Ge1 Mg1 O6 Ti2 (R3) / PBE / cell volume per atom 11.3 A^3/atom
La2 Sc2 Si1 Sn1 (I4mm), under biaxial strain of +1% in the (001) plane / PBE / cell volume per atom 28.1 A^3/atom
Sn3Si (P3m1), -2.25% uniaxial strain along [0001] / PBE / cell volume per atom 32.0 A^3/atom
pyrite-type ruthenium disulphide (Pa-3), P1 starting geometry / r2SCAN+D3(BJ) / cell volume per atom 14.7 A^3/atom [experiment: volume 14.72 Å³/atom (diffraction)]
Co2 Cr1 O6 Pd3 (C2/m), under biaxial strain of +1.5% in the (001) plane / PET-OMat-S (machine-learned potential) / cell volume per atom 11.2 A^3/atom
Mg1 S3 Zn2 (Pmn21) / LDA / cell volume per atom 20.0 A^3/atom
In1 N6 Sc5 (Cm) / PBEsol / cell volume per atom 13.4 A^3/atom
Ruddlesden-Popper Sr2SnO4 (I4/mmm), -1.2% biaxial strain in the (100) plane / SevenNet-0 (machine-learned potential) / cell volume per atom 15.1 A^3/atom